{"compound": "GaRu₃Ti₂", "space_group": "P4/mmm", "method": "rVV10", "volume [Å³ per atom]": 14.7}
{"compound": "OZn", "space_group": "P6₃mc", "system": "(112̄0)-plane biaxial strain: +1%", "method": "PET-MAD-S 1.6 (machine-learned potential)", "remark": "without LO-TO splitting", "top optical phonon [cm⁻¹]": 554}
{"compound": "CrB-type BTa", "system": "+1.5% [001] uniaxial strain", "method": "r2SCAN", "density of states within about 0.2 eV of the Fermi level [states/eV per atom]": 0.196, "mean Fermi velocity [10⁵ m/s]": 6.730, "energy relative to the unstrained cell [meV/atom]": 3.830, "uniaxial stress, positive in tension [GPa]": 7.393}
{"compound": "chalcopyrite GeMgSb₂", "system": "P = 1.5 GPa", "method": "PBEsol", "calculated band gap [eV]": 0.44}
{"compound": "BiCaCdK₂Sb", "space_group": "I2₁2₁2₁", "method": "PET-MAD-S 1.6 (machine-learned potential)", "bulk modulus [GPa]": 20}
{"compound": "ordered Zr₀.₅Ti₁.₅Ta", "space_group": "P4/mmm", "method": "MS1", "energy of formation [eV per atom]": 0.10}
{"compound": "Na2TlNbO4", "space_group": "I-42m", "system": "-1% biaxial strain in the (001) plane", "method": "LDA", "calculated band gap [eV]": 3.33}
{"compound": "VZn", "space_group": "P2₁/m", "method": "optPBE-vdW", "density of states within about 0.2 eV of the Fermi level [states/eV per atom]": 0.948}
{"compound": "MgPdScSn", "space_group": "F4̄3m", "method": "HSE06", "density of states within about 0.2 eV of the Fermi level [states/eV per atom]": 0.365, "elastic constant C11 [GPa]": 93.41, "elastic constant C12 [GPa]": 80.85, "elastic constant C44 [GPa]": -24.78}
{"compound": "AlMnOs", "space_group": "P4/nmm", "method": "HSE12", "volume [Å³ per atom]": 12.4}
{"compound": "AgCuRhTa", "space_group": "F4̄3m", "method": "r²SCAN+rVV10", "energy of formation [eV per atom]": 0.10}
{"compound": "2H-MoTe₂", "space_group": "P6₃/mmc", "system": "shear strain of +4.5% between the [11̄00] and [0001] directions", "method": "LDA", "calculated smallest direct gap [eV]": 1.091, "experiment": "MoTe2 (P63/mmc): smallest direct gap = 1.06 eV (roughly, as the A exciton's energy, at an unstated temperature, by spectroscopic ellipsometry, on exfoliated multilayer flakes)"}
{"compound": "Ba₂CCl₂N₂", "space_group": "C2/m", "system": "fixed Sr₂CN₂Cl₂ cell", "method": "TPSSh", "calculated band gap [eV]": 5.16}
{"compound": "SbSeY₂", "space_group": "C2/m", "method": "HSE06", "density of states within about 0.4 eV of the Fermi level [states/eV per atom]": 0.339, "highest zone-centre vibration of the computed cell [cm⁻¹]": 191.2}
{"compound": "CNbW", "space_group": "P3m1", "method": "PBEsol", "volume [Å³ per atom]": 13.0}
{"compound": "Ra2AuInO4", "space_group": "P4/mmm", "system": "+1.5% biaxial strain in the (110) plane", "method": "HSE06", "lattice constant a [Å]": 4.227, "lattice constant c [Å]": 8.694, "density [g/cm³]": 8.850, "mean distance to the nearest neighbour [Å]": 2.271, "shortest distance from In to its first shell of neighbours [Å]": 2.114, "longest distance from In to its first shell of neighbours [Å]": 2.335}
{"compound": "Cu₂I₄Zn", "space_group": "P4̄2m", "method": "PBEsol", "lowest optical phonon at the zone centre (negative if imaginary) [cm⁻¹]": 50.69, "mean electronic relative permittivity": 5.910, "long-wavelength refractive index (mean over directions)": 2.431}
{"compound": "In2Se5", "space_group": "I4/m", "method": "PBEsol", "bulk modulus [GPa]": 24}
{"compound": "CoRh₂Ru₂", "space_group": "Immm", "method": "PBEsol", "net moment [μB per atom]": 0.17}
{"compound": "Pb₄Se₂Te₃Zn", "space_group": "I4̄m2", "method": "LDA", "mean electron mass [electron masses]": 0.60}
{"compound": "CaHfNbIr2", "space_group": "I-4m2", "method": "r²SCAN-L", "density of states within about 0.2 eV of the Fermi level [states/eV per atom]": 0.586}
{"compound": "CoGeMnZr", "space_group": "F4̄3m", "system": "+3% (001) biaxial strain, out-of-plane dimension fixed", "method": "WC", "calculated band gap [eV]": 0.00}
{"compound": "Ba₂CuNi", "space_group": "R3m", "system": "fixed Ba₂PtCu cell", "method": "r2SCAN", "resistivity times mean free path, ρλ (in the basal plane) [10⁻¹⁶ Ω m²]": 17.56, "resistivity times mean free path, ρλ (along c) [10⁻¹⁶ Ω m²]": 22.64}
{"compound": "B1 OSr", "system": "-2.4% [111] uniaxial strain", "method": "v2-sregTM", "calculated smallest direct gap [eV]": 3.300, "experiment": "OSr (Fm-3m): smallest direct gap = 5.79 eV (at X, at an unstated temperature, by optical measurements, on a single crystal)"}
{"compound": "monoclinic HfO₂", "method": "GW (G₀W₀@r²SCAN)", "calculated band gap [eV]": 5.83, "experiment": "band gap = 5.8 eV (monoclinic)"}
{"compound": "pyrochlore Lu2Ti2O7", "space_group": "Fd-3m", "system": "+1% biaxial strain in the (001) plane, other dimensions held", "method": "DD-RSH-CAM+SOC", "calculated band gap [eV]": 5.43}
{"compound": "Ba4O3F2", "space_group": "C2/m", "method": "HLE17", "remark": "doubtful", "hole mass (harmonic mean over directions) [m_e]": 4.400}
{"compound": "Au₂Cs₂Se₄Th", "space_group": "C2/m", "method": "r²SCAN+SOC", "remark": "doubtful: it includes the strain energy of another functional's geometry", "energy of formation [eV per atom]": -1.24}
{"compound": "Au₅Hf", "space_group": "P6̄2m", "method": "PET-OMat-S (machine-learned potential)", "energy of formation [eV per atom]": -0.33}
{"compound": "MgCd2Se3", "space_group": "Cmc21", "system": "+2% biaxial strain in the (001) plane", "method": "HSE06", "longest distance from Cd to its first shell of neighbours [Å]": 2.684, "strain normal to the (001) plane [%]": -1.724}
{"compound": "Zn3Zr2TiN6", "space_group": "P31m", "method": "PET-OMat-S+D3(BJ) (machine-learned potential)", "volume [Å³ per atom]": 11.7}
{"compound": "AgAl₃Zr₄", "space_group": "I4/mmm", "method": "PBEsol", "density of states within about 0.2 eV of the Fermi level [states/eV per atom]": 0.776, "shear modulus (Hill average) [GPa]": 39.71, "Young's modulus (Hill average) [GPa]": 106.5, "elastic constant C11 [GPa]": 155.7, "elastic constant C12 [GPa]": 82.50, "elastic constant C13 [GPa]": 91.04}